Simulation summary

Compound & Symmetry & expt. & Theory & Remark & Result \\
\hline
RbCoF3 & Pm-3m, no. 221 & highest zone-centre phonon 372.6 cm⁻¹ (infrared reflectivity fit) & optB86b-vdW & without LO-TO splitting & maximum zone-center phonon frequency (no LO-TO splitting) 369 1/cm \\
α-quartz-type GaAsO4 & - & C33 103.5 GPa (single crystal, Brillouin spectroscopy), C44 30.7 GPa (single crystal, Brillouin spectroscopy), C66 19.2 GPa (experiment quoted from Cambon et al.) & optB88-vdW & - & C33 98.9 GPa; C44 25.7 GPa; C66 16.0 GPa \\
α-Cd3P2 & P42/nmc, no. 137 & band gap 0.5 eV (tetragonal, approximate value) & LDA & - & calculated energy band gap 0.00 eV \\
Ca(OH)2 & P-3m1, no. 164 & bulk modulus 33 GPa & SCAN, Reuss's bound, as under hydrostatic pressure & - & bulk modulus B_0 43 GPa \\